DFT results

At the DFT (PBEsol) level, the (010) surface of Ta5Pt in Cmmm (13.5 Å film) shows a calculated Eg of 0.00 eV.
At the rMS-RPBEl level, a substitutional Mn impurity at the Co site (site 1 of 2) in G-phase Al16Co7Ti6 (1 out of 7) shows a density of states within about 0.4 eV of the Fermi energy of 0.699 states/eV per atom, a near-EF spin polarization of -21.29 %, a total spin magnetic moment of the cell of 4.641 Bohr magnetons and a maximum atom-resolved spin moment of 1.639 Bohr magnetons.
According to r2SCAN meta-GGA, a (001)-oriented Cr3C surface in Pnma, No. 62 (11.2 Å thin film) has a calculated Eg of 0.00 eV.
According to rev-vdW-DF2, PdRhLaSbAs in P4/nmm, No. 129 has a density of states within about 0.4 eV of the Fermi energy of 0.435 states/eV per atom.
According to r2SCAN meta-GGA, the (001) surface of FeAl in Imma (16.3 Å film) has a net magnetization of 1.17 μ_B/atom.
According to r2SCAN meta-GGA, the (001) surface of TiTaMo2 in Cmcm (6.7 Å film) has a density of states within about 0.2 eV of the Fermi energy of 0.977 states/eV per atom.
According to DFT (PBEsol), the (11-20) surface of CsBrF6 (cesium hexafluorobromate) in R-3m, No. 166 (5.8 Å thin film) has an ionization potential (IP) of 8.21 eV.
According to HISS, a (100)-oriented SnHgCs2Te4 surface in I-42m, No. 121 (9.0 Å thin film) (remark: doubtful: it includes the strain energy of another functional's geometry) has a surface energy γ of 0.15 J/m².
At the r2SCAN meta-GGA level, Pt3PdLa4Si4 in C2, No. 5 shows a density of states within about 0.4 eV of the Fermi energy of 0.605 states/eV per atom and an E_mix (ref. LaPdSi and LaPtSi, both I41md) of -1.825 meV per atom.
At the DFT-LDA level, a substitutional As impurity at the O site (site 1 of 4) in monoclinic lanthanum vanadate (1 out of 16) (remark: doubtful: it includes the strain energy of another functional's geometry) shows a substitution energy of 7.04 eV.
At the HISS level, Rb2AgBiCl6 (rubidium silver bismuth chloride) in I4/m, No. 87 shows a calculated minimum vertical band gap of 4.536 eV.
At the HSE03 level, CuSiO3 (copper metasilicate) in Pmma, No. 51 (remark: not the ground state; doubtful) shows a calculated widest band gap in the vicinity of the Fermi level of 3.471 eV. Experiment gives CuSiO3 (dehydrated dioptase, R-3) a band gap of 3.52 eV (powder, 300 K, UV-VIS reflectance).